Crystal	Symmetry	Case	Theory	Result	experiment
Mg2STe	I-42d	at 2 GPa	DFT (PBEsol)	lowest optical phonon at the zone centre (negative if imaginary) 57.15 cm⁻¹; mean lattice thermal conductivity at 300 K 4.931 W/(m K); lattice thermal conductivity across the c axis at 300 K 5.017 W/(m K); lattice thermal conductivity along the c axis at 300 K 4.760 W/(m K); mean lattice thermal conductivity at 300 K with a single isotope of each element 5.059 W/(m K)	-
Se₃Y₂	R3̄c	-	MACE-MPA-0+D3(BJ) (machine-learned potential)	lowest optical phonon at the zone centre (negative if imaginary) 54.01 cm⁻¹	-
MgS	R3m	-	PET-MAD-S 1.6 (machine-learned potential)	lowest optical phonon at the zone centre (negative if imaginary) 78.46 cm⁻¹	-
Pb4CGe3	P-4m2	-3% biaxial strain in the (001) plane	DFT (PBEsol)	lowest optical phonon at the zone centre (negative if imaginary) 20.33 cm⁻¹	-
C₂N₄NbZr₅	Amm2	-	MACE-MPA-0 (machine-learned potential)	lowest optical phonon at the zone centre (negative if imaginary) 125.5 cm⁻¹	-
cubic FeSbV	-	uniaxial strain ε = +1% along [001]	DFT (PBEsol)	lowest optical phonon at the zone centre (negative if imaginary) 211.3 cm⁻¹; mean lattice thermal conductivity at 300 K 22.63 W/(m K); lattice thermal conductivity across the c axis at 300 K 22.79 W/(m K); lattice thermal conductivity along the c axis at 300 K 22.31 W/(m K); mean lattice thermal conductivity at 300 K with a single isotope of each element 22.83 W/(m K)	unstrained FeSbV (half-Heusler, F-43m): thermal conductivity = 13 W/(m K) (298 K)
BaO₆S₂	R3	using the CaS₂O₆ cell parameters	optB88-vdW	lowest optical phonon at the zone centre (negative if imaginary) -28.33 cm⁻¹	-
CaAg3Si2	P6/mmm	-	PET-OMat-S (machine-learned potential)	lowest optical phonon at the zone centre (negative if imaginary) 46.34 cm⁻¹	-
GeSi₂Sn₃	Imm2	(001) biaxial strain, ε = -1.5%	PBE0-1/3	lowest optical phonon at the zone centre (negative if imaginary) 68.32 cm⁻¹	-
AlGa₅Sb₆	P31m	-	DFT (PBEsol)	lowest optical phonon at the zone centre (negative if imaginary) 38.27 cm⁻¹; mean lattice thermal conductivity at 300 K 23.05 W/(m K); lattice thermal conductivity across the c axis at 300 K 22.90 W/(m K); lattice thermal conductivity along the c axis at 300 K 23.36 W/(m K); mean lattice thermal conductivity at 300 K with a single isotope of each element 23.52 W/(m K)	-
zincblende HgTe	-	uniaxial strain ε = +2% along [111]	DFT (r2SCAN)	lowest optical phonon at the zone centre (negative if imaginary) 97.01 cm⁻¹; mean lattice thermal conductivity at 300 K 1.240 W/(m K); lattice thermal conductivity across the c axis at 300 K 1.211 W/(m K); lattice thermal conductivity along the c axis at 300 K 1.299 W/(m K); mean lattice thermal conductivity at 300 K with a single isotope of each element 1.242 W/(m K)	unstrained HgTe (F-43m): thermal conductivity = 2.14 W/(m K) (300 K, less the electrons' part, lattice conductivity quoted from Whitsett and Nelson), thermal conductivity = 2.5 W/(m K) (300 K); unstrained HgTe (sphalerite, F-43m): thermal conductivity = 2 W/(m K) (300 K)
ordered Ti₂Sn₀.₅Ge₀.₅AsTe₂	I4̄2m	external pressure of 3 GPa	r2SCAN+D3(BJ)	lowest optical phonon at the zone centre (negative if imaginary) 73.64 cm⁻¹	-
Al₂Co	Cmcm	-	DFT (PBEsol)	lowest optical phonon at the zone centre (negative if imaginary) 150.0 cm⁻¹	-
MgN₄Sc₂Sn	I4̄2m	-	r2SCAN+D3(BJ)	lowest optical phonon at the zone centre (negative if imaginary) 192.8 cm⁻¹; mean electronic relative permittivity 5.664; long-wavelength refractive index (mean over directions) 2.380; birefringence (extraordinary less ordinary index) 0.014	-
CV₂	P3̄m1	+1.8% shear deformation between [0001] and [11̄00]	DFT (r2SCAN)	lowest optical phonon at the zone centre (negative if imaginary) 206.7 cm⁻¹	-
GeIrRuSi	Cmmm	-	SevenNet-l3i5 (machine-learned potential)	lowest optical phonon at the zone centre (negative if imaginary) -47.10 cm⁻¹	-
BiMnRu₂	Fm3̄m	-	hybrid DFT (HSE06)	lowest optical phonon at the zone centre (negative if imaginary) 174.6 cm⁻¹	-
AlF₆Y	Fm3̄m	(001) biaxial strain, ε = +1.5%	BLYP	lowest optical phonon at the zone centre (negative if imaginary) 58.82 cm⁻¹; mean electronic relative permittivity 1.926; long-wavelength refractive index (mean over directions) 1.388; birefringence (extraordinary less ordinary index) -0.003	-
PbSe₃Sr₂	P3̄m1	-	DFT (r2SCAN)	lowest optical phonon at the zone centre (negative if imaginary) 42.29 cm⁻¹; mean lattice thermal conductivity at 300 K 1.659 W/(m K); lattice thermal conductivity across the c axis at 300 K 1.727 W/(m K); lattice thermal conductivity along the c axis at 300 K 1.523 W/(m K); mean lattice thermal conductivity at 300 K with a single isotope of each element 1.671 W/(m K)	-
Fe₅Hf	F4̄3m	uniaxial strain ε = +1.2% along [110]	PET-OMat-S (machine-learned potential)	lowest optical phonon at the zone centre (negative if imaginary) 140.0 cm⁻¹	-
AgCuZn₂	P4/mmm	-	DFT (PBEsol)	lowest optical phonon at the zone centre (negative if imaginary) 106.7 cm⁻¹	-
AuPtScZn	F4̄3m	-	DFT (LDA)	lowest optical phonon at the zone centre (negative if imaginary) 87.56 cm⁻¹	-
ScPtPd2	P4/mmm	at 15 GPa	PET-OMat-S (machine-learned potential)	lowest optical phonon at the zone centre (negative if imaginary) 143.3 cm⁻¹	-
Si4GeSn3	P2	+1.2% uniaxial strain along [001]	DFT (r2SCAN)	lowest optical phonon at the zone centre (negative if imaginary) 60.63 cm⁻¹	-
Al₂GaN₃	Immm	uniaxial strain ε = -1.6% along [010]	DFT (r2SCAN)	lowest optical phonon at the zone centre (negative if imaginary) 184.5 cm⁻¹; mean lattice thermal conductivity at 300 K 29.31 W/(m K); mean lattice thermal conductivity at 300 K with a single isotope of each element 29.56 W/(m K)	-
BaF₆LiZn	P312	-	PET-MAD-S 1.6 (machine-learned potential)	lowest optical phonon at the zone centre (negative if imaginary) 45.58 cm⁻¹	-
Al6PAs5	C222	-	GFN1-xTB (tight binding)	lowest optical phonon at the zone centre (negative if imaginary) 60.97 cm⁻¹	-
TiRuRhSn	F-43m	-	DFT (PBEsol)	lowest optical phonon at the zone centre (negative if imaginary) 127.4 cm⁻¹	-
Co₄Pt	Immm	-	PET-OMat-S (machine-learned potential)	lowest optical phonon at the zone centre (negative if imaginary) 94.35 cm⁻¹	-
CaHfSi2O7	C2	-	DFT (PBEsol)	lowest optical phonon at the zone centre (negative if imaginary) 74.16 cm⁻¹; mean electronic relative permittivity 3.336; long-wavelength refractive index (mean over directions) 1.826	-
Cd3Zn4Se7	R3m	+2% biaxial strain in the (0001) plane, other dimensions held	hybrid DFT (HSE06)	lowest optical phonon at the zone centre (negative if imaginary) 23.55 cm⁻¹	-
GeMgN₂	P3m1	-	PET-MAD-S 1.6 (machine-learned potential)	lowest optical phonon at the zone centre (negative if imaginary) 171.8 cm⁻¹	-